Task: estimate the HSE06 result for CsTl2CuCl5 [#140].
Answer: calculated direct band gap 1.03 eV

Task: estimate the r2SCAN result for Heusler Pd2ZrIn.
Answer: DOS(E_F) 0.65 per eV per atom

Q: What does r2SCAN+U+rVV10 give for RbCuCrCl6 [#5]?
A: The conduction-band effective mass along b is 8.9 m0.

Q: What does r2SCAN give for Yb5Si3O12S [#176]?
A: The E_form is -3.31 eV atom⁻¹.

Q: What does HSE06 give for Tl2TcCl2F4 [#12]?
A: The calculated band gap is 3.44 eV.

Task: estimate the r2SCAN result for Tb3Mn2C6 [#176].
Answer: E_form -0.37 eV atom⁻¹

Q: What does r2SCAN give for ScAu [#11]?
A: The number of electrons in occupied 3d states per Sc atom is 1.9, the occupied Sc 3d band center relative to the Fermi level is -2.12 eV, the number of electrons in occupied 5d states per Au atom is 9.6 and the occupied Au 5d band center relative to the Fermi level is -5.23 eV.

Task: estimate the r2SCAN result for La2CuGaAl6 [#99].
Answer: atomic volume 20.1 Å^3/atom

Q: What does r2SCAN give for Ni2HfSb [#194]?
A: The average net Bader charge per Ni atom is -0.68 e, the average net Bader charge per Hf atom is 1.67 e and the average net Bader charge per Sb atom is -0.31 e.

Q: What does r2SCAN give for Sr2LaCu3O6 [#123]?
A: The K/μ is 2.61, the longitudinal acoustic velocity is 5.47 km s⁻¹, the shear sound velocity is 2.76 km s⁻¹, the mean acoustic wave velocity is 3.09 km s⁻¹, the Debye temperature T_D is 379 K and the amorphous limit of the lattice thermal conductivity is 1.0 W m-1 K-1.

Task: estimate the r2SCAN result for KNaBa2(BO3)2 [#12].
Answer: atomic volume 14.5 Å^3/atom

Task: estimate the r2SCAN result for Fe6CoPd5 [#71].
Answer: shortest Fe–Co bond length 2.52 Å and shortest Fe–Pd bond length 2.60 Å

Task: estimate the r2SCAN+rVV10 result for Sr8P5F [#82].
Answer: average net Bader charge per Sr atom 1.39 e, average net Bader charge per P atom -2.04 e and average net Bader charge per F atom -0.94 e

Task: estimate the r2SCAN result for Sc12In3Sn [#123].
Answer: μ_0M 0.27 T and spin polarisation P(E_F) 70 %

Task: estimate the r2SCAN result for Mg2CuAu5 [Pbam].
Answer: absorption cross section per unit volume of a small sphere in water from 400 to 700 nm 23 μm²/μm³ and absorption cross section per unit volume of a small sphere in water from 700 to 1350 nm 1.8 μm²/μm³

Task: estimate the r2SCAN+rVV10 result for Y6NiTe2 [#189].
Answer: shortest Y–Ni bond length 2.79 Å and shortest Y–Te bond length 3.21 Å

Task: estimate the r2SCAN+U result for Sr2La2CuMnO8 [#12].
Answer: E_form -2.85 eV atom⁻¹

Experimentally, MgTa2O6 (P42/mnm) has an optical gap of 4.28 eV (at an unstated temperature, from the absorption edge in transmission, on a single crystal).
Task: estimate the HSE06 result for MgTa2O6 [#31].
Answer: calculated band gap 4.67 eV

Task: estimate the r2SCAN shifted to the HSE06 gap + spin-orbit coupling result for PbTaNbO6 [#163].
Answer: long-wavelength limit of the optical refractive index n_∞ 2.20, ε_∞ 4.86, index of refraction n for 589 nm light 2.28, long-wavelength birefringence 0.046, birefringence (λ = 589 nm) 0.040 and Abbe's number 21

Q: What does r2SCAN give for MgAu3Ga [#59]?
A: The Drude plasma energy ħΩ_p is 6.58 eV, the Fermi-surface rms average of v_F is 9.68 ×10⁵ m/s, the λ × ρ_0 is 11.5 ×10⁻¹⁶ Ω m², the plasma frequency along the direction where it is lowest is 5.85 eV, the Drude plasma energy (maximum over directions) is 7.09 eV and the product of bulk resistivity and mean free path (ρ_0λ) along the optimal axis is 10.1 ×10⁻¹⁶ Ω m².

Task: estimate the r2SCAN result for cubic perovskite BaRuO3.
Answer: ruthenium site moment 1.23 μB and oxygen site moment 0.19 μB

Q: What does r2SCAN+rVV10 give for HgN2Br2 [#12]?
A: The number of electrons in occupied 5d states per Hg atom is 9.9, the occupied Hg 5d band centre relative to the VBM is -5.51 eV, the number of electrons in occupied 2p states per N atom is 3.0, the occupied N 2p band centre relative to the VBM is -4.64 eV, the number of electrons in occupied 4p states per Br atom is 5.5 and the occupied Br 4p band centre relative to the VBM is -1.37 eV.

Q: What does r2SCAN+rVV10 give for K2Pu2SnS6 [#12]?
A: The ΔE_hull is 58 meV atom⁻¹, the cohesive energy (E_coh) is 4.37 eV atom⁻¹, the D_calc is 4.74 g/cm3 and the DFT+SOC formation energy is -1.517 eV atom⁻¹.

Task: estimate the r2SCAN result for MgCu4Au [#216].
Answer: reflectivity for light of wavelength 450 nm 60 %, reflectivity for light of wavelength 550 nm 65 %, reflectivity for light of wavelength 633 nm 74 % and reflectivity for light of wavelength 650 nm 76 %

Q: What does r2SCAN give for TiPd5Zn4 [#123]?
A: The atomic volume is 14.2 Å^3/atom.

Q: What does r2SCAN give for SrCu6Sb4 [P-6]?
A: The calculated band gap including spin-orbit coupling is 0.00 eV.

Q: What does r2SCAN+rVV10 give for SnGe2Se3 [#11]?
A: The hole DOS mass m_dh is 0.43 m0, the effective DOS N_v (T = 300 K) is 7.1e+18 cm^-3 and the energy offset between the first and second valence bands is 0.30 eV.

Q: What does r2SCAN give for 119Sn Mössbauer spectroscopy of Zr4SnGeC2 [#187]?
A: The Sn isomer shift relative to CaSnO3 or SnO2 is 2.07 mm/s, the ΔE_Q(Sn) is 2.65 mm/s, the V_zz(Sn) is -32.0 ×10²¹ V/m² and the tin electric field gradient (EFG) asymmetry parameter is 0.00.

Q: What does r2SCAN+rVV10 give for Rb2HfI5Br [#107]?
A: The shortest Hf–Br bond length is 2.58 Å, the shortest Hf–I bond length is 2.83 Å and the shortest Rb–I bond length is 3.99 Å.

Task: estimate the r2SCAN result for EuAcPd4 [#216].
Answer: CIELAB lightness L* 79, a* (CIELAB colour) 1, CIE b* 8 and CIELAB chroma 8

Q: What does r2SCAN give for MgCu2Au2 [#12]?
A: The reflectivity for light of wavelength 450 nm is 51 %, the reflectivity for light of wavelength 550 nm is 66 %, the reflectivity for light of wavelength 633 nm is 83 % and the reflectivity for light of wavelength 650 nm is 85 %.

Q: What does r2SCAN give for ZrAu3Zn2 [#164]?
A: The DOS at E_F with SOC is 0.37 per eV per atom.